Compound	Symmetry	Case	experiment	Method	Remark	Result
WPt	P4/mmm, No. 123	-	-	GGA-PBE	-	average volume per atom 15.6 Å^3/atom
SnO2	P42/mnm, No. 136	constrained to the WO2 lattice	unstrained SnO2 (rutile, P42/mnm): highest zone-centre phonon = 776 cm⁻¹ (single crystal, B2g, Raman)	GGA-PBE	without LO-TO splitting	highest Γ-point phonon frequency 819 cm⁻¹
AuCuIn2O4	C2/m, No. 12	uniaxial strain ∥ [100]: -2.4%, transverse dimensions constant	-	GGA-PBEsol	doubtful	hole conductivity effective mass (directional harmonic mean) 1.023 m₀
rock-salt ScBi	Fm-3m, No. 225	-	-	r²SCAN	without LO-TO splitting	highest Γ-point phonon frequency 189 cm⁻¹
Zr2SnPtS8	C2/m	+1.2% biaxial strain in the (100) plane	-	vdW-DF2	-	theoretical energy gap 0.54 eV
gamma-TiAl	P4/mmm, No. 123	uniaxially strained by -1% along [100]	unstrained TiAl (phase not stated): band gap = 0 eV (metallic, no gap)	revTPSS	-	theoretical energy gap 0.00 eV
luzonite-type InGa3As4	-	-	-	GFN1-xTB (tight binding)	-	modulus of rigidity (Hill average) 23.73 GPa; modulus of elasticity (Hill average) 63.01 GPa; C11 83.81 GPa; C12 49.57 GPa; C44 29.53 GPa; Poisson's ratio ν_H in the Hill approximation 0.328
InGa2AlO6	Cm, No. 8	(001) in-plane biaxial strain of +1.6%	-	GGA-PBEsol	-	cell length a 12.73 Å; cell parameter along the b axis 3.159 Å; c-axis length 5.853 Å; ρ 5.463 g/cm3; ⟨d_NN⟩ 1.864 Å; shortest Al–neighbor distance in the first coordination shell 1.761 Å
YInAl2N4	P4/mmm, No. 123	-	-	GGA-PBEsol	-	average volume per atom 11.3 Å^3/atom
SnS	P63mc, No. 186	-	SnS (Pnma): volume = 24.31 Å³/atom (diffraction)	rev-vdW-DF2	doubtful	average volume per atom 26.3 Å^3/atom
ZrNb4VN6	P3m1, No. 156	-	-	PET-OMat-S (machine-learned potential)	without LO-TO splitting	highest Γ-point phonon frequency 551 cm⁻¹
2H-AgInO2	P63/mmc, No. 194	(0001) in-plane biaxial strain of -1%	-	GGA-PBE	-	cell length a 3.306 Å; c-axis length 12.79 Å; ρ 6.984 g/cm3; ⟨d_NN⟩ 2.125 Å; shortest O–neighbor distance in the first coordination shell 2.099 Å; longest O bond length in the first coordination shell 2.202 Å